Simulation summary

Within r²SCAN, NbTaSi2C4 (space group P3m1) is found to have a cell volume per atom of 12.3 Å^3/atom.
Ti2AlC (space group R-3m, rhombohedral) was studied in SOGGA11, where its cell volume per atom equals 14.6 Å^3/atom.
Within r²SCAN-L, gamma-TaNO is found to have a cell volume per atom of 13.6 Å^3/atom. Measurements on it find a volume of 13.51 Å³/atom (diffraction).
MgNb2Ru3 (space group P4/mmm, tetragonal) was studied in mBEEF, where its cell volume per atom equals 15.4 Å^3/atom.
Within GGA-PBEsol, BaAcGaO4 (space group I4mm, tetragonal) is found to have a cell volume per atom of 14.5 Å^3/atom.
HfZr3O (space group Pm-3m, cubic) was studied in GGA-PBEsol, where its cell volume per atom equals 18.0 Å^3/atom.
C49 zirconium disilicide was studied in r²SCAN+rVV10, where its cell volume per atom equals 16.6 Å^3/atom. Experiment gives ZrSi2 (Cmcm) a volume of 16.79 Å³/atom (diffraction).
Within GGA-PBEsol, TiRh2Sn (space group I4/mmm, tetragonal) is found to have a cell volume per atom of 15.3 Å^3/atom.
Hf3TiPd2 (space group P4mm) (-1.6% biaxial strain in the (001) plane) was studied in MACE-MPA-0 (machine-learned potential), where its cell volume per atom equals 18.5 Å^3/atom.
AgCu (space group P6_3/mmc, hexagonal) was studied in r²SCAN, where its cell volume per atom equals 16.5 Å^3/atom.
Within SevenNet-l3i5 (machine-learned potential), Y2BiO2 (space group I4/mmm, tetragonal) (-2.4% biaxial strain in the (100) plane) is found to have a cell volume per atom of 20.2 Å^3/atom.
LiCuInAlS4 (space group I-4, tetragonal) was studied in revPBE0, where its cell volume per atom equals 20.9 Å^3/atom.
Within HSEsol, Ti3Pt4 (space group I4/mmm, tetragonal) (-0.8% uniaxial strain along [100]) is found to have a cell volume per atom of 15.4 Å^3/atom.
Sc4Se3SCl4 (space group Fmm2) was studied in HSE06+D3, where its cell volume per atom equals 24.9 Å^3/atom.
Y3OsZn2 (space group P4/mmm) was studied in optB88-vdW, where its cell volume per atom equals 21.8 Å^3/atom.
Within LDA, Cu2TlAlSe2S2 (space group P1, triclinic) is found to have a cell volume per atom of 21.0 Å^3/atom.
NiW3B4 (space group Cm, monoclinic) was studied in MACE-MPA-0 (machine-learned potential), where its cell volume per atom equals 9.9 Å^3/atom.
Ta6NiPt (space group Pm-3, cubic) was studied in BEEF-vdW, where its cell volume per atom equals 17.1 Å^3/atom.
Ti2TaCN2 (space group Imm2, orthorhombic) was studied in PET-OMAD-S (machine-learned potential), where its cell volume per atom equals 9.9 Å^3/atom.
CaIrN (space group P4_2/mmc, tetragonal) was studied in LDA, where its cell volume per atom equals 15.0 Å^3/atom.
Pd3Sn2S2 (space group R-3m, rhombohedral) was studied in r²SCAN, where its cell volume per atom equals 19.5 Å^3/atom.
Within GGA-PBEsol, zinc-blende ZnSe (space group F-43m, cubic) is found to have a cell volume per atom of 22.4 Å^3/atom. Measurements on ZnSe (F-43m) find a volume of 22.76 Å³/atom (diffraction).
Within PET-OMAD-S (machine-learned potential), Au5AgSi (space group P4/mmm) is found to have a cell volume per atom of 17.1 Å^3/atom.
Within BLYP, Ba2PdPtH8 (space group C2/m, monoclinic) is found to have a cell volume per atom of 15.5 Å^3/atom.
ZrNiCuAl (space group F-43m, cubic) was studied in EAM (force field), where its cell volume per atom equals 15.0 Å^3/atom.
Within GGA-PBEsol, Cs2LiAgThO4 (space group Cm) is found to have a cell volume per atom of 18.6 Å^3/atom.
ordered Mg2Ta0.5Nb0.5N3 (space group Cm, monoclinic) (+0.8% biaxial strain in the (100) plane) was studied in PET-OMAD-S (machine-learned potential), where its cell volume per atom equals 13.3 Å^3/atom.
Within r²SCAN, NbV3Pt6Zn2 (space group I4mm, tetragonal) is found to have a cell volume per atom of 14.4 Å^3/atom.
Within GGA-PBEsol, Mg2ZnCdPt2O8 (space group Imm2) is found to have a cell volume per atom of 11.6 Å^3/atom.
Within GGA-PBEsol, CsRbThSnS4 (space group P2/m, monoclinic) is found to have a cell volume per atom of 29.7 Å^3/atom.
Pt2Ni2CuRu3 (space group Fmmm) (-1% biaxial strain in the (001) plane) was studied in GGA-PBEsol, where its cell volume per atom equals 12.8 Å^3/atom.
Within LDA, NaSi (space group P3m1) is found to have a cell volume per atom of 24.8 Å^3/atom. As measured, NaSi (C2/c) has a volume of 24.23 Å³/atom (293 K, diffraction).